Calculated properties

Within PBE, Bi2Te (bismuth telluride) (P-3m1, No. 164) is found to have an atomic volume of 35 A^3/atom. Within r²SCAN, TiTe2 (Pa-3) is found to have an atomic volume of 28 A^3/atom. Experiment gives TiTe2 (P-3m1) a volume of 26.76 Å³/atom (diffraction). ordered GaSe0.875S0.125 (P3m1, No. 156) (biaxial ε∥ = -2.4%, (0001) plane) was studied in PBE+D3(BJ), where its atomic volume equals 23 A^3/atom. Within PBEsol, ordered InP0.5As0.25Sb0.25 (R3m, No. 160) is found to have an atomic volume of 28 A^3/atom. B4NPAs2 (Pmm2) was studied in GFN1-xTB (tight binding), where its atomic volume equals 14 A^3/atom. AgAlSSe (R3m, No. 160) (biaxial ε∥ = +3%, (0001) plane) was studied in PBE, where its atomic volume equals 25 A^3/atom. Within MACE-MPA-0 (machine-learned potential), NbWCo4 intermetallic (F-43m, No. 216) (uniaxially strained by -2.25% along [110]) is found to have an atomic volume of 12 A^3/atom. Within MACE-MPA-0 (machine-learned potential), PbZn2PSb (P4mm, No. 99) is found to have an atomic volume of 26 A^3/atom. Within r²SCAN, Ga8P3NAs4 (R3m, No. 160) is found to have an atomic volume of 20 A^3/atom. MgFeO2 (magnesium iron oxide) (Pmmm, No. 47) (biaxial ε∥ = +0.5%, (001) plane) was studied in MACE-MPA-0 (machine-learned potential) (remark: doubtful), where its atomic volume equals 11 A^3/atom. Within PBE, TiGeSi (F222, No. 22) (biaxial ε∥ = +0.5%, (001) plane) is found to have an atomic volume of 15 A^3/atom. CaGa2P2 (calcium gallium phosphide) (P63/mmc, No. 194) was studied in PET-OMAD-S (machine-learned potential), where its atomic volume equals 21 A^3/atom. Within PET-OMat-S (machine-learned potential), Mg2AsI (R3m, No. 160) is found to have an atomic volume of 33 A^3/atom. ordered Mg0.5Cd0.5Ga2O4 (F-43m, No. 216) was studied in WC, where its atomic volume equals 11 A^3/atom. KSrLaWO6 (F-43m) was studied in PBE, where its atomic volume equals 16 A^3/atom. Au4Cu2Pd3Sn3 intermetallic (P3m1, No. 156) was studied in MACE-MPA-0 (machine-learned potential), where its atomic volume equals 20 A^3/atom.